Q: What does HSE06@PBE give for the (100) GeSiO₄ surface (#113) (6.5 Å thin film)?
A: The electron affinity (EA) is 5.09 eV.

Q: What does PBEsol give for a sheet of PbO?
A: The electron affinity (EA) is 2.14 eV.

Q: What does PBE give for a (001) slab of cobalt sulfoantimonide (CoSbS) (#198) (5.8 Å thin film)?
A: The electron affinity (EA) is 4.38 eV.

Task: estimate the PBEsol result for the (010) Cd₄PbS₅ surface (#12) (7.8 Å thin film).
Answer: electron affinity (EA) 4.21 eV

Q: What does PBEsol give for the (001) tetragonal tin difluoride surface (8.2 Å thin film)?
A: The electron affinity (EA) is 2.18 eV.

Q: What does PBE+D3(BJ) give for a two-dimensional (2D) nanosheet of β-zirconium chloronitride (3-layer)?
A: The electron affinity (EA) is 4.75 eV.

Q: What does HSE06 give for the (110) zinc-blende ZnSe surface (4.1 Å thin film)?
A: The electron affinity (EA) is 3.05 eV.
Measurements on it find an electron affinity of 4.12 eV ((110) face, photoemission ionisation energy minus band gap).

Task: estimate the LDA result for the (110) α-copper indium selenide surface (6.1 Å thin film).
Answer: electron affinity (EA) 4.70 eV
Experiment gives CuInSe2 (I-42d) an electron affinity of 4.58 eV.

Q: What does PBEsol give for a (010) slab of zirconium titanate (ZrTiO₄) (#18) (5.1 Å thin film)?
A: The electron affinity (EA) is 3.72 eV.

Task: estimate the PBE result for the (10-10) surface of AlInO3 (P63/mmc) (5.6 Å film).
Answer: electron affinity (EA) 4.56 eV

Q: What does HSE06 give for the (001) WHfO₄ surface (#4) (10.3 Å thin film)?
A: The electron affinity (EA) is 2.57 eV.

Q: What does PBEsol give for the (100) Cs₅ClBr₄ surface (#87) (5.6 Å thin film)?
A: The electron affinity (EA) is 1.32 eV.

Task: estimate the WC result for the (112̄0) VGaC₂ surface (#186) (8.2 Å thin film).
Answer: electron affinity (EA) 3.92 eV

Q: What does PBEsol give for a (001) slab of sodium iodide (NaI) (#225) (12.8 Å thin film)?
A: The electron affinity (EA) is 2.25 eV.
When NaI (Fm-3m) is measured, the electron affinity is 1.5 eV.

Task: estimate the PBEsol result for the (11-20) surface of InAl4P2As3 (R3m) (6.0 Å film).
Answer: electron affinity (EA) 5.06 eV

Task: estimate the PBEsol result for the (110) surface of chalcopyrite AgGaS2 (I-42d) (4.1 Å film).
Answer: electron affinity (EA) 3.94 eV